Compound	Symmetry	System	Method	Remark	Result	experiment
wurtzite CuI	P63mc	(10-10) surface, 3.7 Å film	PBE	-	average nearest-neighbor distance ⟨d_NN⟩ 2.550 Å; z_max − z_min of the slab's atomic positions 1.709 Å; minimum nearest-neighbour distance 2.550 Å	-
chromium iron boride (CrFeB8)	P2/m	-	PBE	-	frequency of the lowest Γ-point optical mode (negative values denote imaginary frequencies) 263.0 cm^-1	-
L12 Ni3Mn	Pm-3m	(111) facet, d_slab = 6.2 Å	RPBE	-	work function Φ 4.61 eV	-
Al3GaP3As	Cm	neutral aluminum monovacancy (next to 2 As and 2 P), biaxially strained by -1% in the (001) plane (ordered-cell indices), supercell of 32 atoms	LDA	-	calculated largest energy gap near the Fermi level 0.866 eV; calculated energy gap between occupied and unoccupied states 0.000 eV	-
MgCu5S6	Cm	Al substituting for Cu (site 1 of 5), 20% Al	r²SCAN	-	density of states N(E) averaged over approximately E_F ± 0.4 eV 0.611 states/eV per atom	-
ruthenium nickel silicide (RuNiSi2)	Pmn2_1	-	MACE-MPA-0 (machine-learned potential)	-	frequency of the lowest Γ-point optical mode (negative values denote imaginary frequencies) 126.9 cm^-1	-
CuO	-	(101) film, about 8 Å thick, with Se for the outermost O	LDA	-	calculated energy band gap 0.00 eV	-
GST-124 (GeSb2Te4)	R3m	ultrathin sheet, 2L	optB86b-vdW	doubtful	work function Φ 5.39 eV	-
Bi2Sb4Te6Se3	-	ultrathin sheet	r²SCAN	-	alloy formation energy referenced to the corresponding Bi2Sb4Te9 and Bi2Sb4Se9 sheets 11.32 meV/atom	-
hafnium zirconium nitride (HfZrN2)	P-3m1	-	SCAN	-	density of states N(E) averaged over approximately E_F ± 0.4 eV 0.235 states/eV per atom	-
AlBN2	Pmc2_1	(010) facet, d_slab = 5.0 Å	TPSS	-	EA 3.15 eV	-
In3AsSb2	P3m1	magnesium at the indium position (next to 1 As and 3 Sb), 1/12 substitution	PBEsol	-	density of states N(E) averaged over approximately E_F ± 0.4 eV 0.154 states/eV per atom	-
KYF4	R-3m	(11-20) surface, 4.0 Å film	PBEsol	-	calculated energy band gap 6.67 eV	-
CoFe	R-3m	(11-20) surface, 6.3 Å film	LDA	-	density of states N(E) averaged over approximately E_F ± 0.2 eV 1.289 states/eV per atom; spin polarization near the Fermi level -64.23 %; maximum local spin moment 2.804 μB	-
WNbS2Se2	Pm	-	PBEsol	-	density of states N(E) averaged over approximately E_F ± 0.2 eV 0.395 states/eV per atom	-
Ti2CuZnSi4	P-4m2	Ta substituting for Ti, 25% Ta	PBE	-	density of states N(E) averaged over approximately E_F ± 0.4 eV 0.233 states/eV per atom	-
Li2HCl	R-3m	-	revPBE+D3(BJ)	doubtful: it includes the strain energy of another functional's geometry	formation energy -1.15 eV per atom	-
Pb6S3SeTe2	P2/m	-	PBE0@PBE	-	calculated energy band gap 1.13 eV	-
ruthenium arsenide (RuAs4)	P2_1/c	(010) facet, d_slab = 10.2 Å	HSE06	doubtful: the step to a band edge, which was taken from another method's bands, may not hold here	calculated energy band gap 0.79 eV	-
B1 magnesium monosulfide	-	(001) facet, d_slab = 7.8 Å	PET-OMAD-S (machine-learned potential)	-	γ_surf 0.47 J m-2	-
AlV	P-6m2	(11-20) surface, 5.5 Å film	PBE	-	density of states N(E) averaged over approximately E_F ± 0.2 eV 1.110 states/eV per atom	-
In2AlP2As	Cm	-	PBE	-	harmonic average of the effective mass of holes over crystal directions 0.174 m_e; ΔH_mix relative to In3P2As (Cm) and Al3P2As (Cm) 15.72 meV/atom	-
Zr3HfP4I4	P3m1	-	MACE-MPA-0+D3(BJ) (machine-learned potential)	-	mean atomic volume 28.0 Å³/atom	-
intermetallic TiTaCoAl3	Amm2	-	r²SCAN	-	formation energy -0.35 eV per atom	-
magnesium cadmium zinc oxide (MgCd2Zn3O6)	-	(10-10)-oriented film, thickness ≈ 10 Å, indexed as {11-20} in the underlying hexagonal cell	HSE06@PBE	-	calculated direct band gap 2.610 eV	-
GeSi4C	P3m1	neutral silicon on the carbon site, 24 atoms/cell	rVV10	-	density of states N(E) averaged over approximately E_F ± 0.4 eV 0.104 states/eV per atom	-
In2CS	P3m1	(11-20) facet, d_slab = 5.7 Å	PBE	-	EA 4.37 eV	-
Heusler SnNi2V	-	-	PBE	doubtful	density of states N(E) averaged over approximately E_F ± 0.4 eV 1.187 states/eV per atom	-
NbYN2S	P-6m2	-	PET-OMat-S (machine-learned potential)	-	elastic stiffness constant C44 49.56 GPa	-
RuAg	R-3m	-	PBE	-	mean atomic volume 15.6 Å³/atom	-
indium gallium aluminum arsenide (InGaAlAs3)	P3m1	(11-20) facet, d_slab = 4.1 Å	HSE06@PBE	-	EA 3.36 eV	-
TiS3	P21/m	-	PET-MAD-S 1.6+D3(BJ) (machine-learned potential)	-	mean atomic volume 18.4 Å³/atom	volume 18.12 Å³/atom (293 K, diffraction)